Computed values

compound & space group & case & observed & functional & remark & result \\
\hline
Zr2Ti2Ag & Cmmm, orthorhombic & 1 + 1 superlattice & - & r2SCAN & - & theoretical bandgap energy 0.00 eV \\
NbIrSi & F-43m, cubic & - & NbIrSi (Pnma): volume = 14.76 Å³/atom (diffraction) & HSE06 & - & volume 17.1 Å³/atom \\
Mg2TiVIr2Zn2 & P-4m2 & 1 + 1 superlattice & - & SG4 & - & 589 nm reflectivity 58.37 %; real part of the complex refractive index at 589 nm 3.013; k at 589 nm 3.584; real part of the complex refractive index at 193 nm 1.348; k at 193 nm 2.022 \\
LaFePdSb2 & P4/nmm, tetragonal & - & - & mTASK & - & theoretical bandgap energy 0.00 eV \\
CoPdSi2 & Pmn21 & 2 + 2 superlattice & - & AM05 & - & theoretical bandgap energy 0.00 eV \\
CaMnO2 & Pmmn, orthorhombic & 2 + 2 superlattice & - & r2SCAN & - & mean separation ⟨d⟩ between manganese and its 6 closest neighbors 2.268 Å \\
SrLi2O2 & I41/amd, tetragonal & - & - & rigid-ion Morse (force field) & - & c44 20.19 GPa; maximum phonon frequency at Γ (simulation cell) 942.6 1/cm; ν (Hill average) 0.304; polycrystalline longitudinal sound velocity 5.512 km s⁻¹; transverse sound velocity vt of the polycrystalline aggregate 2.924 km s⁻¹; θD from elastic constants 404.9 K \\
MgNd2CoCd & P4/mmm, tetragonal & - & - & MVS & doubtful & magnetic moment per atom 1.41 μ_B/atom \\